First-principles data

Compound; Space group; System; Method; Remark; Volume per atom [Å³ per atom]; experiment
AgZnScSe3; Cm, no. 8; -; HSE06 hybrid DFT; -; 26.3; -
W2OF8; C2/m, no. 12; -; rVV10; -; 15.6; -
Sc2ZnAl3; R-3m; -; r²SCAN-L; -; 17.3; -
CaIn2Se4; I422, no. 97; -; r2SCAN meta-GGA; -; 28.0; -
GaAl3P3Sb; Cm, no. 8; under uniaxial strain of -3% in the [010] direction; HISS; -; 21.8; -
La2O2BrI; P4mm, no. 99; -; DFT (PBEsol); doubtful: it relaxed to a cell whose proportions differ from the given one's by over 8%; 23.5; -
Ba3Fe2PbO9; P-3m1; -; r2SCAN meta-GGA; not the ground state; 13.3; -
PbSnS2; R-3m, no. 166; -; DFT (PBEsol); -; 24.7; -
ZrSi; Fm-3m; -; DFT (PBEsol); -; 19.0; ZrSi (Cmcm): volume 17.49 Å³/atom (diffraction)
Ba3CaBe2N4; Amm2; -; DFT (PBEsol); -; 18.5; -
HfRuVN3; Imm2; -; HSE06 hybrid DFT; doubtful: a missing or small moment may come from starting with too little spin, or none; 10.5; -
MoPd; Pmma, no. 51; -; EAM (force field); -; 16.4; -
Ag3O; P-31m, no. 162; -; MACE-MPA-0 (machine-learned potential); -; 15.8; volume 15.16 Å³/atom (diffraction)
YPt; Pm-3m, no. 221; -; r²SCAN+rVV10; -; 20.8; -
MgY2SiO6; I4/m, no. 87; -; SevenNet-0 (machine-learned potential); -; 10.5; -
Sn2Si2Ge; R3m, no. 160; -; rev-vdW-DF2; -; 26.9; -
Ca4LaYN4; P2/m, no. 10; -; HSE12s; -; 21.1; -
Mn2Ge2STe3; R3m, no. 160; -; N12; not the ground state; 21.3; -
Hf4C2SbP; P-6m2, no. 187; -; DFT-LDA; -; 15.5; -
Be5Pt; F-43m, no. 216; (001) biaxial strain, ε = -1.2%; DFT (PBEsol); -; 8.6; -
Zr6PtBiSb; P-6, no. 174; -; OFR2; -; 22.0; -
MgZn2Sb2; P-3m1, no. 164; -; DFT (PBEsol); -; 23.0; -
TaPtGa; F-43m; +1% uniaxial strain along [110]; DFT (PBEsol); -; 18.0; -
TiIr2In; I4/mmm, no. 139; -; DFT (PBEsol); -; 15.4; -